Computed values

Q: What does r²SCAN+rVV10 give for RaTe (Fm-3m, #225)?
A: The mean atomic volume is 46.9 Å3/atom.

Task: estimate the PBE result for Ge3PPt4 (Pm, #6).
Answer: mean atomic volume 16.7 Å3/atom

Q: What does r²SCAN+rVV10 give for NaHf2ZrN4 (R3m)?
A: The mean atomic volume is 12.3 Å3/atom.

Task: estimate the r2SCAN result for Al4LaNd (P6/mmm, #191).
Answer: mean atomic volume 23.8 Å3/atom

Q: What does r²SCAN+rVV10 give for C6Na (R-3m, #166)?
A: The mean atomic volume is 10.2 Å3/atom.

Q: What does r2SCAN give for HoPtIn (P-62m)?
A: The mean atomic volume is 21.4 Å3/atom.

Q: What does PBE give for AuNa2 (I4/mcm, #140)?
A: The mean atomic volume is 25.8 Å3/atom.
When it is measured, the volume is 25.31 Å³/atom (diffraction).

Q: What does r²SCAN+rVV10 give for CeP2 (P21/c, #14)?
A: The mean atomic volume is 21.4 Å3/atom.

Q: What does r2SCAN give for AgAl2GaOs2 (P4mm, #99)?
A: The mean atomic volume is 14.4 Å3/atom.

Task: estimate the r2SCAN result for Ir2MgSb2Ti (P-4m2, #115).
Answer: mean atomic volume 19.8 Å3/atom

Task: estimate the r²SCAN+U result for KO6TeV (P3, #143).
Answer: mean atomic volume 14.9 Å3/atom

Q: What does r²SCAN+rVV10 give for KAuF6 (R-3m)?
A: The mean atomic volume is 14.5 Å3/atom.
Measurements on it find a volume of 14.83 Å³/atom (diffraction).

Task: estimate the r2SCAN result for CsMgSe3Y (Cmcm, #63).
Answer: mean atomic volume 31.8 Å3/atom

Task: estimate the r²SCAN+rVV10 result for CoGeTa (F-43m, #216).
Answer: mean atomic volume 15.0 Å3/atom

Q: What does r²SCAN+rVV10 give for AlO5ScSr2 (Ima2, #46)?
A: The mean atomic volume is 13.6 Å3/atom.

Q: What does r²SCAN+rVV10 give for Cd2PI (I-42d)?
A: The mean atomic volume is 31.6 Å3/atom.

Q: What does r2SCAN give for Ca3AcCu3Si3 (P21/m)?
A: The mean atomic volume is 22.7 Å3/atom.

Q: What does r2SCAN give for N2Nd4Se3 (C2/m, #12)?
A: The mean atomic volume is 25.6 Å3/atom.
In the lab, N2Nd4Se3 (C2/c) shows a volume of 23.47 Å³/atom (diffraction).

Task: estimate the r²SCAN+rVV10 result for GaITeZn (P-3m1, #164).
Answer: mean atomic volume 31.0 Å3/atom

Q: What does r²SCAN+rVV10 give for ITl (I4/mmm, #139)?
A: The mean atomic volume is 68.6 Å3/atom.
In experiments on ITl (Pm-3m), the volume is 36.99 Å³/atom (diffraction).

Q: What does PBE give for La5Si3 (I4/mcm, #140)?
A: The mean atomic volume is 27.9 Å3/atom.
In experiments on it, the volume is 28.05 Å³/atom (diffraction).

Task: estimate the r2SCAN result for L12 Ir3Ta (Pm-3m, #221).
Answer: mean atomic volume 14.8 Å3/atom
Experimentally, Ir3Ta (Pm-3m) has a volume of 14.67 Å³/atom (diffraction).

Q: What does r²SCAN+rVV10 give for CuS2Sc (P3m1, #156)?
A: The mean atomic volume is 17.9 Å3/atom.
In experiments on CuS2Sc (P3m1), the volume is 18.40 Å³/atom (diffraction).

Q: What does r²SCAN+rVV10 give for InRuSc2 (P4/mmm, #123)?
A: The mean atomic volume is 19.1 Å3/atom.
Experimentally, it has a volume of 19.23 Å³/atom (293 K, diffraction).

Q: What does r2SCAN give for Cu2Dy2NiSi5 (P4mm, #99)?
A: The mean atomic volume is 15.6 Å3/atom.

Q: What does r²SCAN+rVV10 give for Sc3BTe (Pm-3m)?
A: The mean atomic volume is 19.8 Å3/atom.

Task: estimate the r2SCAN result for Bi2MgO6Zr (R3, #146).
Answer: mean atomic volume 13.7 Å3/atom

Q: What does r2SCAN give for SrCaHg2O4 (R-3m)?
A: The mean atomic volume is 18.7 Å3/atom.

Q: What does r²SCAN+rVV10 give for O13Pb4Sn2Ta2 (Imm2, #44)?
A: The mean atomic volume is 14.2 Å3/atom.

Task: estimate the r2SCAN result for NiAuSb2 (Pnnm).
Answer: mean atomic volume 20.6 Å3/atom

Task: estimate the r2SCAN result for Cs2PtH6 (Fm-3m).
Answer: mean atomic volume 20.1 Å3/atom

Q: What does r²SCAN+rVV10 give for Si2As2S (Cc)?
A: The mean atomic volume is 21.8 Å3/atom.